Computed values

Compound	Space group	System	measured	Functional	Result
chalcopyrite-type silver iron sulfide(100)	-	-	-	r2SCAN meta-GGA	surface energy 0.69 J/m^2
Ruddlesden-Popper Cr2Sr3O7	-	-	-	r2SCAN meta-GGA	net spin moment 0.00 μB per atom
Zn9Cu2Nd	I41/amd	-	-	r2SCAN meta-GGA	density ρ 7.93 g cm⁻³; energy above the convex hull of competing phases -32 meV per atom; N(E_F) 0.23 per eV per atom
YPt2Si	Pnma	(211) surface	-	r2SCAN meta-GGA	ΔE_ads(OOH) at the r²SCAN level 1.39 eV
SnHf3O8	P1	-	-	a learned potential, on slabs that it relaxed and DFT didn't	average surface energy of the equilibrium crystal shape from slabs relaxed with a machine-learned potential rather than DFT 1.72 J/m^2; surface area share of the dominant form in the equilibrium morphology (slabs relaxed by ML potential, not DFT) 21 %; flatness of the Wulff polyhedron based on surface slabs relaxed only with a machine-learned force field 1.12; elongation of the equilibrium crystal shape from slabs relaxed with a machine-learned potential rather than DFT 1.07; Wulff shape sphericity (MLIP-relaxed slabs, no DFT relaxation) 0.91
Cd4SiSe6	Cc	point defect V_Se (q = 0)	-	r²SCAN+rVV10	vacancy-induced change in total magnetic moment 0.00 Bohr magnetons
Rh4Ru5	I4/mmm	-	-	DFT (PBEsol)	bulk modulus K 322 GPa
Bi3Y12AsO28	C2/m	-	-	r²SCANh	calculated SOC-corrected band gap 3.02 eV; density ρ 6.27 g cm⁻³; energy above the convex hull of competing phases 16 meV per atom
Zn3CdS4	P-43m	-	Cd0.25Zn0.75S (alloy, P63mc): band gap 3.2 eV (film, optical absorption)	HSE06 hybrid DFT	calculated band gap 2.88 eV
Fe2Mn3(10-17)	R-3m	-	-	r2SCAN meta-GGA	surface energy 1.72 J/m^2
PtSn11O24	Pmmm	-	-	r2SCAN meta-GGA	density ρ 7.25 g cm⁻³; energy above the convex hull of competing phases 5 meV per atom; cohesive energy 4.81 eV per atom
Al8Fe4Zr	I4/mmm	-	-	r2SCAN meta-GGA	average volume per atom 14.1 A^3/atom
Ni2SiO4 (nickel orthosilicate)	Fd-3m	-	density 5.35 g/cm³ (spinel, 298 K, X-ray)	r²SCAN+U+rVV10	density ρ 5.36 g cm⁻³; energy above the convex hull of competing phases -17 meV per atom
Pd7Pa3P4(112)	C2/m	-	-	r2SCAN meta-GGA	E_vac − E_F 3.92 eV
Pd8Ge2As	R-3c	-	-	r2SCAN meta-GGA	net spin moment 0.00 μB per atom
ZnCd7Te8	F-43m	point defect Mn_i	-	r²SCAN+rVV10, against HSE06's band edges	depth of the defect's deepest level from the nearer band edge 0.18 eV